Al1 As1 Au3 Cd3 [Pmm2] (on the lattice of Pt3Cd3AlAs) was studied in r²SCAN+rVV10, where its N(E) within ~0.2 eV of EF equals 0.254 states/eV per atom.

lanthanum oxyselenide [P-3m1] (+2% uniaxial strain along [0001], other dimensions held) was studied in optB88-vdW, where its harmonic mean of the directional hole effective masses equals 0.859 m₀.

pyrite-type PdS2 [Pa-3] was studied in PW91, where its average volume per atom equals 18 Å3/atom. Experimentally, PdS2 (Pbca) has a volume of 18.99 Å³/atom (diffraction).

CaF2-type nickel disilicide (-1% uniaxial strain along [001]) was studied in GFN1-xTB (tight binding), where its strain energy equals -0.110 meV per atom and its stress along the uniaxial loading direction (positive for tension) equals 0.143 GPa.

Within DFT (PBEsol), ilmenite-type manganese metastannate (remark: not the ground state; doubtful) is found to have a N(E) within ~0.2 eV of EF of 0.036 states/eV per atom and a spin polarisation near the Fermi level of 87.17 %.

Within DFT (PBEsol), titanium [Im-3m] is found to have a N(E) within ~0.2 eV of EF of 2.144 states/eV per atom and a mean Fermi speed of 3.125 10⁵ m/s.

Within DFT (PBEsol), Hf1 N7 V2 Zr4 [Cm] (+1% biaxial strain in the (001) plane) is found to have a N(E) within ~0.4 eV of EF of 0.432 states/eV per atom, a strain energy of 3.618 meV per atom and a mean biaxial stress (tension positive) of 5.343 GPa.

MgZnSe2 [P3m1] (P3m1 order with 38% unlike pairs) was studied in DFT (PBEsol), where its ΔEf equals -0.9 eV/atom.

14H-silicon carbide (+3% biaxial strain in the (10-10) plane) was studied in GFN1-xTB (tight binding), where its effective mass of electrons equals 0.65 m₀. As measured, unstrained SiC (α, wurtzite, P63mc) has an electron mass of 0.6 m_e.

Within DFT (PBE), Co1 Pd1 [Pm-3m] is found to have a magnetization M of 1.1 Bohr magnetons per atom. Experiment gives Co1 Pd1 (phase not stated) a saturation moment per atom of 1.16 μB.

Within MACE-MPA-0 (machine-learned potential), Al1 In1 Sb2 [Cm] (+2% uniaxial strain along [001]) is found to have a strain energy of 2.038 meV per atom and a stress along the uniaxial loading direction (positive for tension) of 1.007 GPa.

Al1 B1 N2 [P3m1] (at 20 GPa) was studied in DFT (PBE), where its volumetric strain equals -6.888 %.

Within PBE+D3, a two-dimensional structure of S3 Sb4 Se3 (remark: doubtful) is found to have an IP of 5.6 eV.

LiSbWO6 [Imma] was studied in HSE06@PBE, where its calculated minimum direct energy gap equals 4.795 eV.

trigonal platinum dibismuthide [P31m] (-1.5% biaxial strain in the (0001) plane) was studied in DFT-LDA, where its calculated band gap equals 0.0 eV. In experiments on unstrained PtBi2 (trigonal layered, P31m), the band gap is 0 eV (metallic, no gap).

titanium monosilicide [Cmmm] (-3% uniaxial strain along [001]) was studied in DFT-LDA, where its N(E) within ~0.2 eV of EF equals 0.546 states/eV per atom, its strain energy equals 8.400 meV per atom and its stress along the uniaxial loading direction (positive for tension) equals -6.217 GPa.

Au2 Cd1 Li4 Sn1 [R3m] was studied in DFT (PBEsol), where its ρ equals 8.197 g/cm^3, its average nearest-neighbor distance equals 2.752 Å, its a-axis lattice constant equals 4.535 Å, its c equals 22.27 Å and its mean distance between the cadmium site and the 14 closest atoms equals 2.965 Å.

CuScF2Cl2 [P4mm] was studied in PET-MAD-S 1.6 (machine-learned potential) (remark: doubtful: it includes the strain energy of another functional's geometry), where its ΔEf equals -2.4 eV/atom.

Mg2 O3 Zn1 [P-3m1] (-1.6% uniaxial strain along [0001]) was studied in DFT (PBEsol), where its lowest optical phonon frequency at Γ (imaginary shown as negative) equals 144.9 cm^-1, its direction-averaged optical dielectric constant equals 3.783, its n∞ (orientational average) equals 1.945 and its optical anisotropy Δn (ne − no) equals -0.031.

Within DFT (PBEsol), Ag2 Ni1 Sn1 [P4/nmm] (+2% biaxial strain in the (110) plane) is found to have an average volume per atom of 16 Å3/atom.

Within rVV10, Mg1 S3 Si1 [Cm] (at 1.5 GPa) is found to have an a-axis lattice constant of 13.79 Å, a unit-cell edge length b of 3.407 Å, a c of 8.902 Å, a ρ of 2.370 g/cm^3, an average nearest-neighbor distance of 2.257 Å and a d_avg (S site to first-shell neighbours) of 2.300 Å.

Within MACE-MPA-0 (machine-learned potential), CdZn4S5 [I-4m2] is found to have a G_VRH of 27.17 GPa, an aggregate Young's modulus Y (VRH) of 71.72 GPa, an elastic stiffness constant C11 of 112.1 GPa, an elastic stiffness constant C12 of 28.91 GPa, an elastic stiffness constant C13 of 56.42 GPa and an elastic stiffness constant C33 of 90.09 GPa.

S3 Se1 Sn2 [P3m1] (+1% biaxial strain in the (0001) plane) was studied in PBE+D3(BJ), where its average volume per atom equals 24 Å3/atom.

Within HSE06@PBE, Ge1 O4 Si1 [P21212] is found to have a calculated minimum direct energy gap of 5.227 eV.